DFT results

MoCo$_{4}$Pt (space group F$\bar{4}$3m); DFT-LDA (remark: without LO-TO splitting); maximum zone-center phonon frequency (no LO-TO splitting): 434 cm^-1
SrPtBr$_{6}$ (space group R$\bar{3}$); DFT (PBEsol) (remark: without LO-TO splitting); maximum zone-center phonon frequency (no LO-TO splitting): 228 cm^-1
Ca$_{4}$N$_{4}$ClF (space group C2); SevenNet-l3i5 (machine-learned potential) (remark: without LO-TO splitting); maximum zone-center phonon frequency (no LO-TO splitting): 1011 cm^-1
ordered Hg$_{0.25}$Mg$_{0.75}$S (space group R3m); GAM (remark: without LO-TO splitting); maximum zone-center phonon frequency (no LO-TO splitting): 376 cm^-1
Pb$_{2}$YNbO$_{6}$ (space group C2/m); MACE-MPA-0 (machine-learned potential) (remark: without LO-TO splitting); maximum zone-center phonon frequency (no LO-TO splitting): 723 cm^-1
SnTiSe$_{4}$ (space group P$\bar{4}$2c); SevenNet-l3i5 (machine-learned potential) (remark: without LO-TO splitting); maximum zone-center phonon frequency (no LO-TO splitting): 327 cm^-1
CoNi2Zn (space group P4mm); MACE-MPA-0 (machine-learned potential) (remark: without LO-TO splitting); maximum zone-center phonon frequency (no LO-TO splitting): 258 cm^-1
magnesium boron nitride (space group P4/mmm), (100) biaxial strain, ε$_{∥}$ = +1.5%, ε$_{⊥}$ = 0; r2SCAN meta-GGA (remark: without LO-TO splitting); maximum zone-center phonon frequency (no LO-TO splitting): 1751 cm^-1
CaPt$_{2}$Al (space group P4/mmm); DFT (PBEsol) (remark: without LO-TO splitting); maximum zone-center phonon frequency (no LO-TO splitting): 320 cm^-1
C10H8Cl2F2N2Pt (space group P-1), at 1.5 GPa; r2SCAN+D3(BJ) (remark: without LO-TO splitting); maximum zone-center phonon frequency (no LO-TO splitting): 3249 cm^-1
SrLaAgSe$_{3}$ (space group C2/m); PET-OMAD-S (machine-learned potential) (remark: without LO-TO splitting); maximum zone-center phonon frequency (no LO-TO splitting): 168 cm^-1
Ti3Pd4Si4 (space group Immm); MACE-MPA-0 (machine-learned potential) (remark: without LO-TO splitting); maximum zone-center phonon frequency (no LO-TO splitting): 434 cm^-1
CoFe$_{4}$Ni$_{3}$ (space group C2); PET-OMat-S (machine-learned potential) (remark: without LO-TO splitting); maximum zone-center phonon frequency (no LO-TO splitting): 288 cm^-1
TaRuCo2 (space group I4/mmm); PET-OMat-S (machine-learned potential) (remark: without LO-TO splitting); maximum zone-center phonon frequency (no LO-TO splitting): 235 cm^-1
C$_{8}$H$_{12}$O$_{4}$ (space group P$\bar{1}$), P = 6 GPa; r2SCAN+D3(BJ) (remark: without LO-TO splitting); maximum zone-center phonon frequency (no LO-TO splitting): 3611 cm^-1
In$_{3}$AlP$_{2}$Sb$_{2}$ (space group Cm); PET-MAD-S 1.6+D3(BJ) (machine-learned potential) (remark: without LO-TO splitting); maximum zone-center phonon frequency (no LO-TO splitting): 353 cm^-1
C3H6N8O (space group P21/c), at 2 GPa; rVV10 (remark: without LO-TO splitting); maximum zone-center phonon frequency (no LO-TO splitting): 3309 cm^-1
K$_{2}$ZrF$_{4}$Br$_{2}$ (space group I4/mmm); DFT (PBEsol) (remark: without LO-TO splitting); maximum zone-center phonon frequency (no LO-TO splitting): 552 cm^-1
CsSrH$_{3}$ (space group Pm$\bar{3}$m), +1% [001] uniaxial strain; DFT (PBEsol) (remark: without LO-TO splitting); maximum zone-center phonon frequency (no LO-TO splitting): 1065 cm^-1
α-Ti$_{3}$Au (space group Pm$\bar{3}$m); MACE-MPA-0 (machine-learned potential) (remark: without LO-TO splitting); maximum zone-center phonon frequency (no LO-TO splitting): 161 cm^-1
ScPtNiGe2 (space group I-4m2); SevenNet-0 (machine-learned potential) (remark: without LO-TO splitting); maximum zone-center phonon frequency (no LO-TO splitting): 289 cm^-1
Fe$_{6}$Co (space group R$\bar{3}$m); rVV10 (remark: without LO-TO splitting); maximum zone-center phonon frequency (no LO-TO splitting): 295 cm^-1
C$_{16}$H$_{30}$Si$_{2}$ (space group P$\bar{1}$); rVV10 (remark: without LO-TO splitting); maximum zone-center phonon frequency (no LO-TO splitting): 3040 cm^-1
CsTlSnF$_{6}$ (space group P312); SevenNet-l3i5 (machine-learned potential) (remark: without LO-TO splitting); maximum zone-center phonon frequency (no LO-TO splitting): 503 cm^-1
NbCu$_{2}$ (space group Immm); HISS (remark: without LO-TO splitting); maximum zone-center phonon frequency (no LO-TO splitting): 230 cm^-1
Ti$_{2}$MoAl (space group P4/mmm); MACE-MPA-0 (machine-learned potential) (remark: without LO-TO splitting); maximum zone-center phonon frequency (no LO-TO splitting): 268 cm^-1
ZrTaHf$_{6}$ (space group Amm2); DFT (PBEsol) (remark: without LO-TO splitting); maximum zone-center phonon frequency (no LO-TO splitting): 175 cm^-1
ZrW2HfC4 (space group C2/m); SevenNet-0 (machine-learned potential) (remark: without LO-TO splitting); maximum zone-center phonon frequency (no LO-TO splitting): 612 cm^-1
Ca$_{2}$CuFeO$_{3}$Se (space group P4/nmm); PET-OMat-S (machine-learned potential) (remark: without LO-TO splitting); maximum zone-center phonon frequency (no LO-TO splitting): 648 cm^-1
Mg$_{3}$Pd$_{4}$Cd$_{2}$ (space group P$\bar{3}$m1); DFT (PBEsol) (remark: without LO-TO splitting); maximum zone-center phonon frequency (no LO-TO splitting): 284 cm^-1
B1 rubidium fluoride, +2% [001] uniaxial strain; PBEsol+D3(BJ) (remark: without LO-TO splitting); maximum zone-center phonon frequency (no LO-TO splitting): 171 cm^-1 [observed: unstrained RbF (Fm-3m): highest zone-centre phonon = 156 cm⁻¹ (far-infrared reflection)]
CoAgNi$_{6}$ (space group P2/m); SevenNet-l3i5 (machine-learned potential) (remark: without LO-TO splitting); maximum zone-center phonon frequency (no LO-TO splitting): 315 cm^-1